{"formula": "Ni3Ag3Sn2", "sg": "Pmm2", "case": "+1% biaxial strain in the (010) plane, other dimensions held", "xc": "DFT-PBEsol", "calculated E_gap [eV]": 0.00}
{"formula": "PbTiO3", "sg": "R3m", "case": "+2% uniaxial strain along [0001]", "xc": "DFT-r2SCAN", "calculated E_gap [eV]": 2.54}
{"formula": "CN3Nb4", "sg": "Pmm2, no. 25", "case": "at 6 GPa", "xc": "DFT-PBEsol", "calculated E_gap [eV]": 0.00}
{"formula": "orthorhombic BaO3Ti", "measured": "BaO3Ti (tetragonal, P4mm): band gap 3.2 eV (approximate)", "xc": "GW (G0W0 from LDA)", "calculated E_gap [eV]": 4.10}
{"formula": "laffittite (AgAsHgS3)", "case": "(010) plane strained biaxially by +0.8%", "measured": "unstrained AgAsHgS3 (Cc): optical gap 1.9 eV (at an unstated temperature)", "xc": "DFT-r2SCAN", "calculated E_gap [eV]": 1.50}
{"formula": "TeZn", "case": "(001) plane strained biaxially by +3%", "measured": "unstrained TeZn (cubic, F-43m): band gap 2.2 eV (298 K)", "xc": "LDA (VWN)", "calculated E_gap [eV]": 0.83}
{"formula": "Bi5SbTe6", "sg": "P3m1, no. 156", "xc": "DFT-PBE", "calculated E_gap [eV]": 0.00}
{"formula": "LaWSb3", "sg": "Pbcm", "xc": "DFT (LDA)", "calculated E_gap [eV]": 0.00}
{"formula": "C5Nb2Ta8", "sg": "C2/m, no. 12", "case": "+1.5% [100] uniaxial strain", "xc": "DFT-r2SCAN", "calculated E_gap [eV]": 0.00}
{"formula": "SSeTe2W2", "sg": "P3m1, no. 156", "xc": "DFT (LDA)", "calculated E_gap [eV]": 0.37}
{"formula": "L12 FePd3", "case": "(001) plane strained biaxially by +2.4%", "measured": "unstrained FePd3 (Pm-3m): band gap 0 eV (a metal, no gap)", "xc": "LDA (VWN)", "calculated E_gap [eV]": 0.00}
{"formula": "GaGeSbSe4", "case": "isolated sheet", "xc": "HSE06@PBE", "calculated E_gap [eV]": 0.60}
{"formula": "GeMgO4Sn2", "case": "isolated sheet, uniaxially strained by +0.8% along a shortest lattice vector", "xc": "HSE06@PBE", "calculated E_gap [eV]": 3.30}
{"formula": "AlIn3N2P2", "sg": "P3m1, no. 156", "case": "lattice parameters set to Ga3AlN2P2 values", "xc": "DFT-r2SCAN", "calculated E_gap [eV]": 0.00}
{"formula": "CaNbO6Ta", "sg": "F-43m, no. 216", "xc": "DFT-PBE", "calculated E_gap [eV]": 1.84}
{"formula": "CCr2NTi4", "sg": "P-3m1, no. 164", "xc": "PW91", "calculated E_gap [eV]": 0.00}
{"formula": "B1 AgCl", "case": "(110) plane strained biaxially by -3%", "measured": "unstrained AgCl (Fm-3m): band gap 3.0 eV", "xc": "GW (G0W0 from PBE)", "calculated E_gap [eV]": 1.96}
{"formula": "SrSnS2", "sg": "Pmm2", "xc": "LAK", "calculated E_gap [eV]": 0.51}
{"formula": "cubic BaO3Zr", "sg": "Pm-3m, no. 221", "case": "(001) plane strained biaxially by -0.75%", "measured": "unstrained BaO3Zr (Pm-3m): band gap 5.02 eV (powder, diffuse reflectance)", "xc": "PBE0", "calculated E_gap [eV]": 5.41}
{"formula": "Br3Cs2F3Pb2", "sg": "Pmm2, no. 25", "xc": "HSE06@PBE", "calculated E_gap [eV]": 3.66}
{"formula": "Cd3Y", "sg": "Fm-3m, no. 225", "xc": "optB88-vdW", "calculated E_gap [eV]": 0.00}
{"formula": "MoO6W", "sg": "P4/mmm, no. 123", "case": "(001) plane strained biaxially by +1.5%", "xc": "DFT-r2SCAN", "calculated E_gap [eV]": 0.42}
{"formula": "AlGa2InO6", "sg": "Cm, no. 8", "xc": "r2SCAN0", "calculated E_gap [eV]": 4.84}
{"formula": "AlGaN2", "sg": "P3m1, no. 156", "case": "+2.25% (0001) biaxial strain, out-of-plane dimension fixed", "xc": "DFT-PBE", "calculated E_gap [eV]": 2.39}